Simulation summary

| formula | symmetry | case | method | remark | result | experimental value |
|---|---|---|---|---|---|---|
| pyrite-type PdSe2 | - | -1.2% uniaxial strain along [001] | rev-vdW-DF2 | - | density 7.289 g/cc; mean nearest-neighbor separation 2.503 Å; smallest first-neighbour distance of palladium 2.581 Å; longest Pd–X distance (X = first-shell neighbor) 2.616 Å; ⟨ε⊥⟩ 0.505 % | unstrained PdSe2 (distorted pyrite-type orthorhombic, Pbca): density 6.77 g/cm³ |
| intermetallic Au2CoIn | #156 | on the lattice of Au2AgIn | PBEsol | - | c-axis unscreened plasma energy 4.747 eV; ρ0λ averaged over transport directions 13.01 10⁻¹⁶ Ω m²; ab-plane ρ × λ 11.96 10⁻¹⁶ Ω m²; ρλ along the c-axis 15.77 10⁻¹⁶ Ω m² | - |
| sodium niobium oxide NaNbO3 | #161 | +1.5% uniaxial strain along [0001], other dimensions held | optB86b-vdW | - | me* 1.02 m₀ | - |
| ordered Sn0.5Si0.5Se2 | #5 | -0.5% biaxial strain in the (001) plane | PBEsol | - | longest Si–X distance (X = first-shell neighbor) 2.302 Å; strain component in the direction normal to (001) 0.324 % | - |
| K2PO3F | Pnma | +2.4% uniaxial strain along [100], other dimensions held | LDA | - | calculated lowest direct band-gap energy E_dir 4.308 eV | - |
| wurtzite InN | - | +3% biaxial strain in the (0001) plane | GFN1-xTB (tight binding) | - | atomic volume 18 A^3/atom | unstrained InN (P63mc): volume 15.39 Å³/atom (diffraction) |
| ordered HgS0.5Se0.5 | #8 | - | LDA | - | atomic volume 26 A^3/atom | - |
| ZrTiO4 | P21/m | at 6 GPa | LDA | doubtful: the cell's symmetry or starting geometry may have kept it from a lower structure | calculated band gap 2.9 eV | ZrTiO4 (alloy, Pbcn) at ambient pressure: band gap 3.65 eV (diffuse reflectance at room temperature) |
| ordered Ge0.5Sn0.5S0.5Se0.5 | #160 | - | PET-OMat-S (machine-learned potential) | - | atomic volume 25 A^3/atom | - |
| HfNbCN | #160 | - | r2SCAN | - | density 10.76 g/cc; mean nearest-neighbor separation 2.239 Å; lattice parameter a 3.182 Å; length of lattice vector c 15.71 Å; average nearest-neighbor distance at the 6-coordinate Nb site 2.254 Å | - |
| intermetallic AgCuAl | #156 | +2.25% shear strain between [1-100] and [11-20] | LDA | - | calculated band gap 0.0 eV | - |
| lead tin selenide Pb4SnSe5 | #139 | - | PBEsol | - | formation energy -0.5 eV/atom | - |